{"compound": "ordered HfSe1.5S0.5", "system": "ultrathin sheet", "method": "HSE06", "computed band gap [eV]": 1.39}
{"compound": "ordered ZrGe0.5Si1.5N4", "space_group": "R3m", "method": "PBEsol+SOC", "computed band gap [eV]": 1.21}
{"compound": "InGaPAs", "space_group": "R3m", "system": "(11-20) surface, 8.3 Å film", "method": "HSE06@PBE", "computed band gap [eV]": 1.79}
{"compound": "rock-salt PbTe", "space_group": "Fm-3m", "method": "PBE0@PBE", "computed band gap [eV]": 1.74, "observed": "band gap = 0.31 eV (direct)"}
{"compound": "ordered ZrTe0.5S0.5Se", "system": "ultrathin sheet", "method": "RPBE", "computed band gap [eV]": 0.00}
{"compound": "Y2TaSbO8", "space_group": "P2", "method": "LDA", "computed band gap [eV]": 3.25}
{"compound": "ReSTe", "space_group": "F-43m", "system": "(001) surface, t_film = 15.3 Å", "method": "LDA", "computed band gap [eV]": 0.00}
{"compound": "ordered Hf0.5Zr0.5O2", "space_group": "P21", "system": "(100) surface, t_film = 10.1 Å", "method": "GGA-PBEsol", "computed band gap [eV]": 3.52}
{"compound": "α-Sr2VO4", "system": "(001) surface, t_film = 12.6 Å", "method": "HSE06", "computed band gap [eV]": 0.00, "observed": "Sr2VO4 (I4/mmm): band gap = 0.2 eV (film, optical conductivity)"}
{"compound": "tetragonal magnesium difluoride", "method": "GLLB-SC", "computed band gap [eV]": 12.68, "observed": "band gap = 12.0 eV"}
{"compound": "ordered Si1.5Ge0.5C", "space_group": "I-4m2", "system": "(100) surface, t_film = 4.9 Å", "method": "r²SCAN", "computed band gap [eV]": 0.00}
{"compound": "cadmium metastannate", "space_group": "C2/m", "system": "(100) surface, t_film = 11.6 Å", "method": "GGA-PBE", "computed band gap [eV]": 0.81, "observed": "bulk CdSnO3 (Pnma): band gap = 3.0 eV (powder)"}
{"compound": "HfNbTe4", "space_group": "P2/m", "method": "LDA", "computed band gap [eV]": 0.00}
{"compound": "BiSbSe2Te", "space_group": "P2/m", "system": "ultrathin sheet, layer count 1", "method": "HSE06@PBE", "computed band gap [eV]": 1.38, "observed": "bulk BiSbSe2Te (alloy, R-3m): band gap = 0.16 eV (300 K, onset of infrared transmittance)"}
{"compound": "rutile-type silicon(IV) oxide", "method": "HSE06@PBE", "computed band gap [eV]": 7.16, "observed": "optical gap = 8.75 eV (single crystal, 290 K, optical absorption threshold)"}
{"compound": "Ba2LaPO6", "space_group": "Fm-3m", "method": "HSE06@PBE", "computed band gap [eV]": 5.95}